Computed values

## TiHfSe$_{2}$Te$_{2}$ [P2/m, no. 10], +1% uniaxial strain along [010]
r²SCAN+D3(BJ) results
volume: 27 Å³ per atom

## AlInSc$_{2}$N$_{4}$ [R-3m, no. 166], +1% uniaxial strain along [0001]
r2SCAN results
volume: 11 Å³ per atom

## BiZnS$_{2}$I [C2/m, no. 12]
PET-OMat-S (machine-learned potential) results
volume: 26 Å³ per atom

## tetragonal lead titanium oxide [P4mm, no. 99]
r2SCAN results
volume: 13 Å³ per atom
lab value: volume = 12.68 Å³/atom (298 K, diffraction)

## sulfur(IV) oxide [P4$_{2}$/mbc, no. 135]
r²SCAN+D3(BJ) results
volume: 14 Å³ per atom
lab value: SO2 (Aea2): volume = 18.45 Å³/atom (143 K, diffraction)

## Hg$_{5}$CdS$_{4}$Te$_{2}$ [P3m1, no. 156]
SevenNet-0 (machine-learned potential) results
volume: 30 Å³ per atom